According to HSEsol, TlLaS2 [R-3m] has a calculated bandgap of 2.47 eV.
At the r2SCAN level, LuPaRh2 [P21/c] shows a calculated bandgap of 0.00 eV.
According to PBE, strontium arsenide [P-3m1] has a calculated bandgap of 1.11 eV.
Experimentally, SnSe2 (phase not stated) has a band gap of 1.0 eV (single crystal, indirect). According to HSE06, 4H-tin diselenide [P63mc] has a calculated bandgap of 0.85 eV.
According to r2SCAN, TlIO4 [I41/a] has a calculated bandgap of 2.35 eV.
At the r2SCAN+rVV10 level, CdPbPo2 [P-421m] shows a calculated bandgap of 0.18 eV.
According to HSE06, HgPdSe2 [C2/m] has a calculated bandgap of 1.12 eV.
Measurements on Re3S4Br (phase not stated) find an optical gap of 1.7 eV (single crystal, probably indirect transition, p-type, in 0.5 M H2SO4, photocurrent action spectrum). According to HSE06, Re3S4Br [P-1] has a calculated bandgap of 1.86 eV.
At the GW (G₀W₀@r2SCAN) level, LaMoN3 [Pna21] (start: r²SCAN) shows a calculated bandgap of 1.72 eV.
At the HSE06 level, Ba4Sr2Ta2O11 [P1] shows a calculated bandgap of 5.15 eV.
At the PBEsol level, orthorhombic cesium dihydrogen arsenate shows a calculated bandgap of 4.23 eV.
According to r2SCAN, K3W2Cl9 [R32] has a calculated bandgap of 2.15 eV.
According to r2SCAN, LiBeSb [F-43m] has a calculated bandgap of 1.28 eV.
At the rev-vdW-DF2 level, NdTe2Se [Cmcm] (remark: 4f levels left out) shows a calculated bandgap of 0.00 eV.
At the HSE06 level, CsRbSi2 [C2/c] shows a calculated bandgap of 1.83 eV.
As measured, SnBr2 (Pnma) has a band gap of 3.4 eV. According to HSE06, tin(II) bromide [Pnma] has a calculated bandgap of 3.21 eV.
At the r2SCANh level, K3Li(NO3)4 [R3m] (no spin) shows a calculated bandgap of 4.63 eV.
According to evGW0, gamma-Be2(BO3)F has a calculated bandgap of 10.47 eV.
Measurements on GdAlO3 (Pnma) find an optical gap of 7.08 eV (host exciton energy). At the HSE06 level, gadolinium aluminate perovskite [Pnma] shows a calculated bandgap of 6.92 eV.
According to PBE, RuBi4Br2 [I4/m] has a calculated bandgap of 0.51 eV.
At the DD-r2SCANH with spin-orbit coupling level, CsCu3Se2 [P-3m1] shows a calculated bandgap of 2.84 eV.
At the HSE06 level, Rb3OBr [Pm-3m] shows a calculated bandgap of 1.58 eV.
At the r2SCAN level, DyCuSb2 [P4/nmm] (remark: 4f levels left out) shows a calculated bandgap of 0.00 eV.
According to r2SCAN+rVV10, Cs2Si2S5 [R3] has a calculated bandgap of 3.72 eV.